Within r²SCAN+D3(BJ), Ga2SeS (R3m) (+2.25% shear strain between [1-100] and [0001]) is found to have a hole mass (harmonic mean over directions) of 0.393 m_e, an energy relative to the unstrained cell of 0.407 meV/atom and a shear stress of 0.250 GPa.
Within PW91, Al3AsSb2 (P3m1) is found to have a computed smallest direct gap of 0.351 eV.
Within r2SCAN meta-GGA, a 2D form of PtSe$_{2}$Te$_{2}$Ti (uniaxial strain ε$_{xx}$ = +4%, x ∥ shortest lattice vector) is found to have an energy relative to the unstrained cell of 10.78 meV/atom and a uniaxial stress, positive in tension of 2.328 N/m.
Within DFT-LDA, rock-salt SeSn (Fm$\bar{3}$m) (biaxially strained by +1.5% in the (001) plane, cell otherwise fixed) is found to have an energy relative to the unstrained cell of 4.522 meV/atom and a mean in-plane stress, positive in tension of 2.327 GPa.
hexagonal BaS$_{3}$V was studied in DFT (PBE), where its energy of formation equals -1.40 eV per atom.
Within HSE06 hybrid DFT, O$_{6}$Sr$_{2}$TiZr (Pmm2) is found to have a computed band gap of 3.87 eV.
TiSnS4 (Imma) (on the lattice of TiSnSe4) was studied in DFT (PBEsol), where its computed band gap equals 0.00 eV.
Within MACE-MPA-0 (machine-learned potential), Co$_{3}$Ge$_{2}$PdSi$_{2}$ (Pm) is found to have a bulk modulus of 163 GPa.
Within r2SCAN meta-GGA, Ag$_{2}$Cu$_{2}$In$_{3}$Sn (Pmm2) is found to have an energy of formation of 0.03 eV per atom.
Within PET-OMAD-S (machine-learned potential), GeSi$_{3}$ (Pmma) is found to have a volume of 20.6 Å³ per atom.
Within rev-vdW-DF2, GeO$_{6}$SiW (P2) (pressure: 6 GPa) is found to have a lattice constant a of 5.260 Å, a lattice constant b of 4.344 Å, a lattice constant c of 5.784 Å, a density of 4.940 g/cm³, a mean distance to the nearest neighbour of 1.682 Å and a shortest distance from W to its first shell of neighbours of 1.748 Å.
N$_{6}$Nb$_{2}$Ti$_{3}$Zr (P4/mmm) (+3% uniaxial strain parallel to [100]) was studied in PET-MAD-S 1.6 (machine-learned potential), where its volume equals 10.6 Å³ per atom.
Ruddlesden-Popper HfO$_{4}$Sr$_{2}$ (I4/mmm) was studied in DFT (PBE), where its volume equals 15.5 Å³ per atom.
In5Ga3Se6S2 (P3m1) (-1.6% uniaxial strain along [0001]) was studied in PET-MAD-S 1.6+D3(BJ) (machine-learned potential), where its volume equals 26.4 Å³ per atom.
Within MACE-MPA-0+D3(BJ) (machine-learned potential), S$_{9}$SeSn$_{5}$ (P3m1) (remark: without LO-TO splitting) is found to have a top optical phonon of 351 cm⁻¹.
CdO$_{6}$Zn$_{5}$ (R3) was studied in DFT (PBEsol), where its computed smallest direct gap equals 0.395 eV.
CoGaHf (P$\bar{6}$2m) (-1.5% equibiaxial strain in (10$\bar{1}$0)) was studied in optB88-vdW, where its density of states within about 0.2 eV of the Fermi level equals 0.704 states/eV per atom, its energy relative to the unstrained cell equals 5.811 meV/atom and its mean in-plane stress, positive in tension equals -4.109 GPa.
Na$_{2}$NbO$_{6}$Ta (R3) was studied in DFT (PBEsol), where its bulk modulus equals 84 GPa.
Ba$_{2}$O$_{6}$PbZr (P4/mmm) was studied in DFT-LDA (remark: doubtful: it includes the strain energy of another functional's geometry), where its energy of formation equals -2.83 eV per atom.
Within r²SCAN+rVV10, AlBiSb$_{2}$Te$_{5}$ (P3m1) (remark: doubtful) is found to have a density of states within about 0.2 eV of the Fermi level of 0.128 states/eV per atom.
Within r2SCAN meta-GGA, AlAs$_{6}$Y$_{5}$ (P$\bar{6}$m2) (remark: doubtful: it includes the strain energy of another functional's geometry) is found to have an energy of formation of -1.29 eV per atom.
Within HSEsol, Cd$_{2}$GaInO$_{8}$Sc$_{2}$ (C2/m) (-3% equibiaxial strain in (010)) is found to have a computed band gap of 3.16 eV.
Within rigid-ion Morse (force field), cubic BaZrO3 (Pm-3m) is found to have a lowest optical phonon at the zone centre (negative if imaginary) of 134.6 cm⁻¹.
hP12-B$_{2}$W was studied in r2SCAN meta-GGA, where its volume equals 9.2 Å³ per atom. Experimentally, it has a volume of 8.91 Å³/atom (diffraction).